Computed values

| Formula | Space group | Theory | Formation energy [eV per atom] | experiment |
|---|---|---|---|---|
| B2 AlRh | - | PBE | -1.08 | formation enthalpy = -212.7 kJ/mol (powder, direct synthesis calorimetry) |
| NaLaSn2O6 | Imm2 | r2SCAN | -2.39 | - |